DFT results

Compound; Symmetry; Theory; Volume per atom [Å³ per atom]; lab value
Mg₂Cu₂GaAl; Cmcm; DFT (r2SCAN); 15.3; -
CeZr₃Sb; P4/nmm; r²SCAN+rVV10; 26.0; -
YScNi; Pnma; DFT (r2SCAN); 21.1; -
Cu₂ZnO₄; I4₁/amd; DFT (r2SCAN); 10.9; -
RbAsO₃; R-3; r²SCAN+rVV10; 14.2; -
beta-erbium dihydride; Fm-3m; DFT (r2SCAN); 11.0; volume = 11.20 Å³/atom (diffraction)
AcPaO₄; I4₁/a; DFT (r2SCAN); 15.0; -
ThCr2Si2-type BaRh₂As₂; I4/mmm; DFT (r2SCAN); 21.4; -